Calculated properties

crystal  space group  method  result  expt.
Ti  Fm-3m  DFT (PBEsol)  density 4.780 g/cm3; average nearest-neighbour interatomic distance 2.865 angstrom; a-axis lattice constant 4.052 angstrom; mean bond length between the Ti site and its 12 nearest neighbours 2.865 angstrom  Ti (fcc, Fm-3m): a = 4.02 Å (film, nanostructure, nanocrystalline, initial growth stage, ion-beam sputtered); Ti (hexagonal, P63/mmc): density 4.507 g/cm³ (298 K)
TaB2  P63/mmc  DFT (PBEsol)  density 11.64 g/cm3; average nearest-neighbour interatomic distance 1.951 angstrom; a-axis lattice constant 3.032 angstrom; c-axis length 14.51 angstrom; mean bond length between the Ta site and its 10 nearest neighbours 2.401 angstrom  TaB2 (AlB2 type, P6/mmm): density 12.6 g/cm³ (X-ray)
SnCdGe2P4  Cm  DFT (PBEsol)  density 4.758 g/cm3; average nearest-neighbour interatomic distance 2.445 angstrom; a-axis lattice constant 11.86 angstrom; b lattice parameter 5.455 angstrom; c-axis length 6.309 angstrom; β angle of the conventional unit cell 121.2 °  -
GaSb  I-4m2  DFT (PBE)  density 6.586 g/cm3; average nearest-neighbour interatomic distance 2.883 angstrom; a-axis lattice constant 5.548 angstrom; c-axis length 3.138 angstrom; minimum distance from Ga to any other atom 2.883 angstrom  GaSb (zincblende, F-43m): density 5.614 g/cm³
rock-salt SrO  Fm-3m  r2SCAN meta-GGA  density 4.982 g/cm3; average nearest-neighbour interatomic distance 2.585 angstrom; a-axis lattice constant 5.170 angstrom; mean bond length between the O site and its 6 nearest neighbours 2.585 angstrom  density 4.99 g/cm³ (rock salt, 300 K, X-ray density), a = 5.14 Å
YScGaN3  I4mm  DFT (PBE)  density 5.453 g/cm3; average nearest-neighbour interatomic distance 2.150 angstrom; a-axis lattice constant 3.242 angstrom; c-axis length 14.23 angstrom; mean bond length between the Ga site and its 6 nearest neighbours 2.341 angstrom  -
ThZr2O6  C2/m  r2SCAN meta-GGA  density 6.403 g/cm3; average nearest-neighbour interatomic distance 2.067 angstrom; a-axis lattice constant 10.69 angstrom; b lattice parameter 3.953 angstrom; c-axis length 7.244 angstrom; β angle of the conventional unit cell 120.1 °  -
Pb3GeSi2N8  Pm  DFT (PBEsol)  density 7.263 g/cm3; average nearest-neighbour interatomic distance 1.877 angstrom; a-axis lattice constant 8.394 angstrom; b lattice parameter 3.218 angstrom; c-axis length 8.407 angstrom; β angle of the conventional unit cell 119.7 °  -
CuAu-ordered Al0.5Ga0.5N  -  DFT-LDA  density 4.845 g/cm3; average nearest-neighbour interatomic distance 1.896 angstrom; a-axis lattice constant 3.120 angstrom; c-axis length 4.391 angstrom; mean bond length between the Al site and its 4 nearest neighbours 1.883 angstrom  -
cubic V3Si  -  r2SCAN meta-GGA  density 5.870 g/cm3; average nearest-neighbour interatomic distance 2.408 angstrom; a-axis lattice constant 4.678 angstrom; mean bond length between the Si site and its 12 nearest neighbours 2.615 angstrom  density 5.67 g/cm³ (X-ray), a = 4.712 Å
ZrSiGe2  R3m  DFT (PBEsol)  density 4.507 g/cm3; average nearest-neighbour interatomic distance 2.463 angstrom; a-axis lattice constant 3.952 angstrom; c-axis length 21.63 angstrom; mean bond length between the Zr site and its 4 nearest neighbours 2.639 angstrom  -
LuPdZnAl  F-43m  DFT (PBE)  density 8.857 g/cm3; average nearest-neighbour interatomic distance 2.834 angstrom; a-axis lattice constant 6.544 angstrom; mean bond length between the Lu site and its 8 nearest neighbours 2.834 angstrom  -
Li2BiSbO6  P4/m  DFT (PBE)  density 5.875 g/cm3; average nearest-neighbour interatomic distance 2.091 angstrom; a-axis lattice constant 5.539 angstrom; c-axis length 4.059 angstrom; mean bond length between the Bi site and its 6 nearest neighbours 2.100 angstrom  -
orthorhombic LaTiO3  Pnma  DFT-LDA  density 6.636 g/cm3; average nearest-neighbour interatomic distance 2.070 angstrom; a-axis lattice constant 5.524 angstrom; b lattice parameter 7.774 angstrom; c-axis length 5.472 angstrom; mean bond length between the Ti site and its 6 nearest neighbours 1.978 angstrom  a = 5.612 Å (polycrystal, powder diffraction, on the paper's own axes)
WO  Pm-3m  r2SCAN meta-GGA  density 14.27 g/cm3; average nearest-neighbour interatomic distance 2.058 angstrom; a-axis lattice constant 4.116 angstrom; mean bond length between the W site and its 4 nearest neighbours 2.058 angstrom  -
MgH2  Pnma  DFT (PBEsol)  density 1.801 g/cm3; average nearest-neighbour interatomic distance 1.988 angstrom; a-axis lattice constant 5.274 angstrom; b lattice parameter 3.082 angstrom; c-axis length 5.972 angstrom; minimum distance from Mg to any other atom 1.963 angstrom  MgH2 (P42/mnm): density 1.45 g/cm³
TaSi3C4  P3m1  r2SCAN meta-GGA  density 5.752 g/cm3; average nearest-neighbour interatomic distance 1.925 angstrom; a-axis lattice constant 3.146 angstrom; c-axis length 21.11 angstrom; mean bond length between the Ta site and its 4 nearest neighbours 2.059 angstrom  -
Zn2SnHfO6  R3  DFT (PBEsol)  density 7.646 g/cm3; average nearest-neighbour interatomic distance 2.000 angstrom; a-axis lattice constant 5.273 angstrom; c-axis length 14.18 angstrom; mean bond length between the Hf site and its 6 nearest neighbours 2.078 angstrom  -
CoNiGeSi  P4mm  DFT (PBEsol)  density 7.656 g/cm3; average nearest-neighbour interatomic distance 2.349 angstrom; a-axis lattice constant 3.150 angstrom; c-axis length 4.772 angstrom; mean bond length between the Co site and its 6 nearest neighbours 2.373 angstrom  -
xenotime YPO4  I41/amd  DFT (PBEsol)  density 4.292 g/cm3; average nearest-neighbour interatomic distance 1.673 angstrom; a-axis lattice constant 6.883 angstrom; c-axis length 6.006 angstrom; mean bond length between the Y site and its 8 nearest neighbours 2.332 angstrom  density 4.307 g/cm³ (xenotime (zircon type), 299 K, X-ray diffraction), a = 6.885, c = 5.982 Å
ordered Al0.4Sc0.6N  Immm  DFT (PBEsol)  density 4.258 g/cm3; average nearest-neighbour interatomic distance 2.106 angstrom; a-axis lattice constant 3.034 angstrom; b lattice parameter 4.389 angstrom; c-axis length 15.16 angstrom; mean bond length between the Al site and its 6 nearest neighbours 2.107 angstrom  -
CuAu-I-type GaAs0.5Sb0.5  -  r2SCAN meta-GGA  density 5.425 g/cm3; average nearest-neighbour interatomic distance 2.529 angstrom; a-axis lattice constant 4.175 angstrom; c-axis length 5.903 angstrom; mean bond length between the Ga site and its 4 nearest neighbours 2.558 angstrom  -
InBi  Immm  DFT (PBEsol)  density 9.277 g/cm3; average nearest-neighbour interatomic distance 3.103 angstrom; a-axis lattice constant 3.267 angstrom; b lattice parameter 5.716 angstrom; c-axis length 6.206 angstrom; mean bond length between the Bi site and its 8 nearest neighbours 3.239 angstrom  -
MoSSe  P-3m1  PBE+D3(BJ)  density 6.200 g/cm3; average nearest-neighbour interatomic distance 2.444 angstrom  -
Cu4In  P-6m2  DFT (PBEsol)  density 8.919 g/cm3; average nearest-neighbour interatomic distance 2.576 angstrom; a-axis lattice constant 2.783 angstrom; c-axis length 20.48 angstrom; mean bond length between the Cu site and its 12 nearest neighbours 2.673 angstrom  -
ScLuAl2O6  P4/mmm  DFT (PBE)  density 6.258 g/cm3; average nearest-neighbour interatomic distance 1.982 angstrom; a-axis lattice constant 5.177 angstrom; c-axis length 3.662 angstrom; mean bond length between the Sc site and its 12 nearest neighbours 2.587 angstrom  -
LuIn3O6  Cm  DFT (PBE)  density 7.378 g/cm3; average nearest-neighbour interatomic distance 2.116 angstrom; a-axis lattice constant 12.57 angstrom; b lattice parameter 3.365 angstrom; c-axis length 6.870 angstrom; β angle of the conventional unit cell 107.5 °  -
Sn2Pb3Ge5  R3m  DFT (PBEsol)  density 6.674 g/cm3; average nearest-neighbour interatomic distance 2.685 angstrom; a-axis lattice constant 4.412 angstrom; c-axis length 54.12 angstrom; mean bond length between the Pb site and its 4 nearest neighbours 2.722 angstrom  -
TiMoCSn  Pmm2  DFT (PBEsol)  density 6.600 g/cm3; average nearest-neighbour interatomic distance 2.197 angstrom; a-axis lattice constant 3.009 angstrom; b lattice parameter 3.089 angstrom; c-axis length 7.431 angstrom; mean bond length between the Ti site and its 4 nearest neighbours 2.743 angstrom  -
Mg2CaHgTe4  R3m  DFT (PBE)  density 5.728 g/cm3; average nearest-neighbour interatomic distance 3.046 angstrom; a-axis lattice constant 4.336 angstrom; c-axis length 42.71 angstrom; average Te-site bond length (first coordination sphere) 3.070 angstrom  -
4H-Ag  P63/mmc  r2SCAN meta-GGA  density 10.33 g/cm3; average nearest-neighbour interatomic distance 2.905 angstrom; a-axis lattice constant 2.907 angstrom; c-axis length 9.483 angstrom; minimum distance from Ag to any other atom 2.905 angstrom  a = 2.886, c = 10 Å (diffraction); Ag (phase not stated): density 10.5 g/cm³ (293 K, cubic)
BiMnO3  R3m  DFT (PBE)  density 7.983 g/cm3; average nearest-neighbour interatomic distance 2.024 angstrom; a-axis lattice constant 5.610 angstrom; c-axis length 7.143 angstrom; mean bond length between the Mn site and its 6 nearest neighbours 2.019 angstrom  BiMnO3 (perovskite): density 8.43 g/cm³ (from unit-cell volume)